Simulation summary

C14H32N6 (P-1) by r2SCAN+rVV10 -> electron effective mass m_e* (10° off the b-axis) 0.89 m₀, m_n* at 9° to the bc-plane normal 2.2 m₀, electron effective mass m_e* at 6° from the (001) normal 4.3 m₀
HgMnBr4 (R-3m) by r2SCAN+U+rVV10 -> electron eff. mass (ab plane) 0.44 m₀, effective electron mass in the c direction 0.67 m₀
C7H12O10SZn (Cc) by r2SCAN+rVV10 -> effective electron mass in the c direction 4.2 m₀
ScSnO2F (P4mm) by r2SCAN meta-GGA -> electron eff. mass (ab plane) 0.42 m₀, effective electron mass in the c direction 0.33 m₀
BaGe(AsO4)2 (C2/m) by r2SCAN meta-GGA -> b-axis electron effective mass 0.38 m₀, m_e* at 2° from a 0.53 m₀, electron effective mass m_e* at 2° from the (001) normal 0.58 m₀
SrZrCl6 (R-3) by r2SCAN+rVV10 -> electron eff. mass (ab plane) 4.5 m₀, effective electron mass in the c direction 6.1 m₀
K4AsH (C2/c) by r2SCAN+rVV10 -> effective mass m_n* for electrons 2° away from the c axis 0.35 m₀, b-axis electron effective mass 1.1 m₀, m_n* at 2° to the bc-plane normal 2.1 m₀
CaVBr4 (C2/m) by r2SCAN+U+rVV10 -> b-axis electron effective mass 1.2 m₀, effective mass m_n* for electrons 11° away from the c axis 33 m₀, m_n* at 11° to the bc-plane normal 43 m₀
CdS (P42/mnm) by r2SCAN+rVV10 -> electron eff. mass (ab plane) 0.19 m₀, effective electron mass in the c direction 0.16 m₀; vs experiment: CdS (P63mc): electron mass = 0.21 m_e (along c); CdS (wurtzite, P63mc): electron mass = 0.205 m_e (in the basal plane)
RbHgIF2 (P21/m) by r2SCAN+rVV10 -> m_e* at 7° from a 0.35 m₀, b-axis electron effective mass 0.73 m₀, electron effective mass m_e* at 7° from the (001) normal 1.1 m₀
AgPSe2 (P212121) by r2SCAN+rVV10 -> electron effective mass along a 0.82 m₀, effective electron mass in the c direction 1.2 m₀, b-axis electron effective mass 2.6 m₀
CuVO(SeO3)2 (P21/c) by r2SCAN+rVV10 -> effective electron mass in the c direction 4.8 m₀
LuGaTeO6 (P312) by r2SCAN meta-GGA -> electron eff. mass (ab plane) 0.42 m₀, effective electron mass in the c direction 0.46 m₀
FeGa2Se4 (I-4) by r2SCAN meta-GGA -> electron eff. mass (ab plane) 4.0 m₀, effective electron mass in the c direction 1.7 m₀
RbLuZnS3 (Cmcm) by r2SCAN+rVV10 -> electron effective mass along a 0.28 m₀, effective electron mass in the c direction 1.3 m₀, b-axis electron effective mass 1.4 m₀
LiHgNpCl6 (P312) by r2SCAN+rVV10 -> electron eff. mass (ab plane) 0.93 m₀, effective electron mass in the c direction 0.72 m₀
Ba2InAlTe5 (Cmc21) by r2SCAN+rVV10 -> effective electron mass in the c direction 0.57 m₀, electron effective mass along a 0.64 m₀, b-axis electron effective mass 2.6 m₀
LaZn3N3 (P63/mmc) by r2SCAN meta-GGA -> electron eff. mass (ab plane) 0.18 m₀, effective electron mass in the c direction 0.25 m₀
C18H18Br2N2 (P21/c) by r2SCAN+rVV10 -> m_n* at 19° to the bc-plane normal 1.1 m₀, b-axis electron effective mass 6.2 m₀, effective mass m_n* for electrons 19° away from the c axis 6.6 m₀
C10H8ClN3O4 (P-1) by r2SCAN+rVV10 -> effective electron mass at 5° to the b* axis 0.97 m₀, m_e* at 2° from a 3.0 m₀, electron effective mass m_e* at 5° from the (001) normal 4.2 m₀
Ba3GaBi3 (Cmce) by r2SCAN+rVV10 -> effective electron mass in the c direction 0.36 m₀, electron effective mass along a 0.48 m₀, b-axis electron effective mass 0.55 m₀
Cs2NbBrCl6 (P-1) by r2SCAN+rVV10 -> electron effective mass m_e* (6° off the b-axis) 2.9 m₀, m_e* at 11° from a 4.7 m₀, electron effective mass m_e* at 8° from the (001) normal 12 m₀
PbNpIrO6 (P-31c) by r2SCAN meta-GGA -> electron eff. mass (ab plane) 6.0 m₀, effective electron mass in the c direction 3.3 m₀
NiNb3(PO4)6 (P1) by r2SCAN+U -> effective mass m_n* for electrons 5° away from the c axis 1.4 m₀, m_e* at 5° from a 1.8 m₀
HgPuO2(TeO3)2 (C2/m) by r2SCAN+rVV10 -> b-axis electron effective mass 2.7 m₀
Ti2O(PO4)2·2H2O (P-1) by r2SCAN meta-GGA -> electron effective mass m_e* at 16° to [1−11] 5.5 m₀, electron effective mass m_e* at 25° to [11−1] 11 m₀
PrNdCu2O2S2 (P4mm) by r2SCAN meta-GGA -> electron eff. mass (ab plane) 0.36 m₀, effective electron mass in the c direction 0.58 m₀
Tl2Au2UTe4 (C2/m) by r2SCAN+rVV10 -> b-axis electron effective mass 1.4 m₀, effective mass m_n* for electrons 10° away from the c axis 4.3 m₀, m_n* at 10° to the bc-plane normal 8.7 m₀
Bi2CoSnO6 (P21/c) by r2SCAN+U -> electron effective mass m_e* at 3° to [10−1] 2.9 m₀, m_n* at 22° to the bc-plane normal 3.7 m₀, b-axis electron effective mass 6.8 m₀
Rb4PdAs2S8 (P-1) by r2SCAN+rVV10 -> m_n* at 11° to the bc-plane normal 1.0 m₀, effective mass m_n* for electrons 11° away from the c axis 3.7 m₀, effective electron mass at 4° to the b* axis 8.4 m₀
C4H10Cl2NOP (P21/c) by r2SCAN+rVV10 -> effective electron mass in the c direction 9.0 m₀, b-axis electron effective mass 24 m₀
AgB2O4 (I-42d) by r2SCAN meta-GGA -> electron eff. mass (ab plane) 9.3 m₀, effective electron mass in the c direction 31 m₀